formula, symmetry, theory, remark, formation energy per atom [eV per atom], experiment
KNaMg2Sn4O10F2, C2/m, SOGGA11, doubtful: it includes the strain energy of another functional's geometry, -1.70, -
Ag2GeTe2S, Cmc21, r2SCAN-L, -, -0.12, -
CdZn3S3Se, Pmm2, GGA-PBEsol, -, -0.72, -
Al4Ir5RuMo2, I4/mmm, GGA-PBEsol, -, -0.68, -
Pt4AlTa, F-43m, r2SCAN+rVV10, -, -0.20, -
MgCd2SbClI2, Pm, r²SCAN, -, -0.86, -
CaIrP, P-6m2, GGA-PBEsol, -, -0.90, -
Mg2STe, R3m, HSE, -, -1.22, -
Cd2B, P-3m1, OFR2, -, 0.25, -
TiWGe, I4mm, optB88-vdW, -, -0.19, -
Co4AlTa, F-43m, r²SCAN, -, -0.09, -
RhF3, R-3c, RPA@r2SCAN, -, -1.57, "formation enthalpy = -143.6 kcal/mol, or -1.557 eV/atom (298 K)"
In2CdS2Se2, C2, BLYP+D3(BJ), -, -0.71, -
V2CaO6, C2/m, GGA-PBEsol, -, -2.66, "formation enthalpy = -2329 kJ/mol (298 K, Kubaschewski's thermochemical tables)"
BeZnSi2Bi4, I-4, HSE, -, 0.23, -
Al2N, R-3m, HSE06+D3(BJ), -, -0.66, -
HfAg3NaS4, P-43m, rev-vdW-DF2, -, -0.83, -
RbIBr, C2/m, r2SCAN+D3(BJ), doubtful: it includes the strain energy of another functional's geometry, -1.55, -
FeInCaF6, P3m1, r2SCAN+rVV10, -, -2.87, -
AgCuSc, I4mm, SCAN, -, -0.31, -
BiAu2In, Pm, LDA, doubtful: it includes the strain energy of another functional's geometry, -0.12, -
KAlTe2, I-42d, r2SCAN+rVV10, -, -0.90, -
SrC6, R-3m, LDA, -, -0.13, -
Cu2AuMg3, P-3m1, rSCAN, -, -0.26, -
Be4S3O, P-43m, GGA-PBEsol, -, -1.36, -
VW2Si2, P4/mbm, HSE, doubtful: it includes the strain energy of another functional's geometry, -0.16, -
NiCu3, P63/mmc, LDA, doubtful: it includes the strain energy of another functional's geometry, 0.03, -
AuCsSe, Cmcm, r²SCAN, -, -0.90, -
HgZnBe2Se4, I-4, WC, -, -0.61, -
NiCu5, P2/m, optB86b-vdW, doubtful: it includes the strain energy of another functional's geometry, 0.00, -
ScZn2, P6/mmm, RPA@r2SCAN, -, -0.35, -
LaBiO2Se, P21/m, MS-B86bl, -, -1.93, -